Computed values

Task: estimate the PET-MAD-S 1.6+D3(BJ) (machine-learned potential) result for monoclinic S4SiTe (P2/m).
Answer: average volume per atom 21 A^3/atom

Task: estimate the DFT (LDA) result for cubic intermetallic MgPtPdAl (F-43m).
Answer: average volume per atom 14 A^3/atom

Q: What does DFT-PBEsol give for Mg2SeTe (I-42d) (+1.2% biaxial strain in the (001) plane)?
A: The average volume per atom is 30 A^3/atom.

Task: estimate the DFT-r2SCAN result for cubic zirconium ruthenium silicide ZrRu2Si (Fm-3m).
Answer: average volume per atom 15 A^3/atom

Task: estimate the r2SCAN+rVV10 result for orthorhombic vanadium titanium boride VTiB2 (Amm2) (under an applied pressure of 10 GPa).
Answer: average volume per atom 9 A^3/atom

Task: estimate the DFT-r2SCAN result for orthorhombic hafnium niobium tungsten nitride HfNb2WN4 (Pmm2).
Answer: average volume per atom 11 A^3/atom

Q: What does r2SCAN+rVV10 give for tetragonal titanium nickel silicide TiNiSi4 (P4/mmm)?
A: The average volume per atom is 14 A^3/atom.

Q: What does PBEsol+D3(BJ) give for CdSnAsSb (R3m) (+1.5% uniaxial strain along [0001])?
A: The average volume per atom is 30 A^3/atom.

Task: estimate the DFT-HSE06 result for orthorhombic AlCsSSe (Ama2).
Answer: average volume per atom 37 A^3/atom

Q: What does DFT-HSE06 give for hexagonal titanium cobalt germanide TiCoGe (P63/mmc) (remark: doubtful: a missing or small moment may come from starting with too little spin, or none)?
A: The average volume per atom is 13 A^3/atom.

Q: What does DFT (LDA) give for cubic perovskite O3SiSr?
A: The average volume per atom is 9 A^3/atom.
Experiment gives O3SiSr (C2/c) a volume of 14.87 Å³/atom (293 K, diffraction).

Q: What does GFN1-xTB (tight binding) give for 2H-CSi (ε_[11-20] = +1%, uniaxial)?
A: The average volume per atom is 11 A^3/atom.
In the lab, unstrained CSi (P63mc) shows a volume of 10.34 Å³/atom (diffraction).